First-principles data

We ran DFT (r2SCAN) on the (012) surface plane of monoclinic SrBON (space group P2_1/c) and found that its surface energy γ is 0.8 J/m2.
We ran r2SCAN+rVV10 on rhombohedral rubidium hexafluoroantimonate (space group R-3) and found that its formation energy from the elements is -2.8 eV per atom.
We ran r2SCAN+U on rhombohedral NiGeO3 (space group R-3) and found that its cell volume per atom is 10 Å^3/atom.
When Ca2AlCrO5 (space group Ima2) is calculated with DFT (r2SCAN), the maximum local magnetic moment is 2.31 Bohr magnetons, the net magnetization is 0.00 T and the lowest energy among non-FM spin configurations, referenced to FM is -103 meV per magnetic atom.
We ran r2SCAN+rVV10 on triclinic CsSbAsS4 (space group P-1) and found that its formation energy from the elements is -0.6 eV per atom.
When NaCl-type indium monotelluride is calculated with r2SCAN+rVV10, the cell volume per atom is 30 Å^3/atom. When it is measured, the volume is 29.22 Å³/atom (diffraction).
We ran r2SCAN+rVV10 on X2-scandium oxyorthosilicate (space group C2/c) and found that its highest AO figure of merit for longitudinal acoustic waves is 1.90 10⁻¹⁵ s³/kg, its largest Brillouin scattering figure of merit n⁷p²/ρv is 83.5 10⁻⁹ m² s/kg, its pressure coefficient of the mean refractive index is 3.54 10⁻³ per GPa and its max. stress optical coefficient (SOC) is 6.67 per TPa.
When hexagonal ordered Hf0.5Zr0.5N (space group P6_3/mmc) is calculated with DFT (r2SCAN), the K_0 is 263 GPa.
We ran Boltzmann equation in r2SCAN+rVV10 on ZnAlSbTe (space group R3m) and found that its fraction of the phonon thermal conductivity carried by interband tunneling at 300 K (r2SCAN BTE) is 0.32 %, its lattice thermal conductivity anisotropy ratio κ_max/κ_min at 300 K (BTE, r2SCAN) is 1.11, its minimum over directions of the lattice thermal conductivity κ_l at 300 K from r2SCAN Boltzmann transport is 15.23 W m-1 K-1, its r2SCAN BTE mode-averaged phonon linewidth normalized by frequency at 300 K is 0.66 % and its r²SCAN+rVV10 κ_l,avg at T = 300 K is 16.3 W m-1 K-1.
We ran DFT (r2SCAN) on the (-112) surface plane of triclinic SrLaEuNbO6 (space group P-1) and found that its surface energy γ is 0.9 J/m2.
When rhombohedral V3N2 (space group R-3c) is calculated with r2SCAN+DMFT at 600 K, the relative change in ρ at one-tenth of the assumed scattering rate is 81 %.
We ran hybrid DFT (HSE06) on trigonal calcium orthogermanate (space group P-3m1) and found that its highest principal lattice thermal conductivity at 300 K from the Peierls–Boltzmann equation with the HSE06 hybrid functional is 6.57 W m-1 K-1.
When cubic MnGa4 (space group Im-3m) is calculated with DFT (r2SCAN), the shear modulus is 68 GPa and the elastic modulus is 162 GPa.
When cubic hafnium tungstate (space group P2_13) is calculated with AMSET without the carriers' screening of phonons (r2SCAN's bands fitted to HSE06's, with spin-orbit coupling), the μ_n at 900 K from AMSET is 0.0 cm²/Vs, the AMSET power factor at 900 K and optimal electron doping is 1.1 μW/(cm K²), the Seebeck coefficient calculated with AMSET at 900 K and an electron concentration of 10¹⁹ cm⁻³ is -575 μV K⁻¹, the ZT at optimal n-type doping (T = 900 K, assumed κ_L) is 0.09, the electron mobility μ_e at 900 K along the second-highest-mobility axis (AMSET) is 0.0 cm²/Vs and the 1/τ_POP (electrons, pure crystal, 900 K) is 842.0 per ps.
We ran DFT (r2SCAN) on orthorhombic BaMg5Au2 (space group Immm) and found that its formation energy from the elements is -0.5 eV per atom.
When tetragonal SrLaSi4 (space group I-4m2) is calculated with phonons alone in r2SCAN, at 300 K, the mean free path of conduction electrons at 300 K with the r2SCAN meta-GGA is 8.1 nm.
When rhombohedral Y5BiP4 (space group R-3m) is calculated with Boltzmann equation in r2SCAN+rVV10, the fraction of the phonon thermal conductivity carried by interband tunneling at 300 K (r2SCAN BTE) is 2.00 % and the r2SCAN BTE mode-averaged phonon linewidth normalized by frequency at 300 K is 0.65 %.
When Co2Si (space group Pnma) is calculated with r2SCAN+rVV10, the avg. imaginary dielectric constant from band-to-band transitions (800–2500 nm) is 41.0, the spectrally averaged (700–1350 nm) volume-normalised absorption of a small nanosphere in water is 4.7 μm² per μm³ and the spectrally averaged (400–700 nm) volume-normalised absorption of a small nanosphere in water is 16.7 μm² per μm³.
When cubic Ba6ZrO8 (space group Fm-3m) is calculated with DFT (r2SCAN), the low-frequency dielectric constant is 24.
We ran DFT (r2SCAN) on the (-111) surface plane of triclinic silver dimolybdate and found that its surface energy γ is 0.4 J/m2.
We ran r2SCAN with the coupling to phonons on Hf3Si2 (space group P4/mbm) and found that its γ (r2SCAN) is 10.87 mJ/(mol K²).
We ran Boltzmann equation in r2SCAN+rVV10 on tetragonal ordered ZnSe0.75S0.25 (space group I-42m) (temperature: 300) and found that its κ_l,avg (300 K, phonon BTE, r2SCAN) is 17.51 W m-1 K-1, its minimum over directions of the lattice thermal conductivity κ_l at 300 K from r2SCAN Boltzmann transport is 17.10 W m-1 K-1, its lattice thermal conductivity anisotropy ratio κ_max/κ_min at 300 K (BTE, r2SCAN) is 1.07, its r2SCAN BTE mode-averaged phonon linewidth normalized by frequency at 300 K is 1.20 % and its fraction of the phonon thermal conductivity carried by interband tunneling at 300 K (r2SCAN BTE) is 1.00 %.
When tetragonal Li3UO4 (space group I4/mmm) is calculated with Boltzmann equation in r2SCAN+U, the mean relative phonon linewidth at 300 K (r2SCAN+U) is 29.1 %.
We ran r2SCAN+rVV10 on orthorhombic lanthanum dititanate (space group Cmc2_1) and found that its formation energy from the elements is -3.7 eV per atom.
We ran DFT (r2SCAN) on Mg2As2O7 (space group C2) and found that its K_0 is 117 GPa.
When MgGaON (space group Pca21) is calculated with hybrid DFT (HSE06), the calculated direct band gap is 3.44 eV, the calculated band gap with SOC is 3.43 eV, the ρ_calc is 4.39 g/cm^3 and the energy above the lowest-energy combination of other phases is 121 meV atom⁻¹.
When trigonal langasite (space group P3) is calculated with hybrid DFT (HSE06), the formation energy from the elements is -2.7 eV per atom.
We ran r2SCAN+rVV10, from the Fermi surface on orthorhombic LiLu2Te3 (space group Immm) and found that its mean plasma energy ħω_p is 3.50 eV.
We ran HSEsol on rhombohedral Ag3Se4Cl (space group R3m) and found that its formation energy from the elements is -0.2 eV per atom.
When Hg4TeSe2S (space group I-42m) is calculated with DFT (r2SCAN), the calculated E_gap is 0.0 eV.
When the (10-12) surface plane of hexagonal Ho3N2Se (space group P6_3/mmc) is calculated with DFT (r2SCAN), the surface energy γ is 1.3 J/m2.
When the (10-16) surface plane of hexagonal YPt2In (space group P6_3/mmc) is calculated with DFT (r2SCAN), the workfunction is 3.6 eV.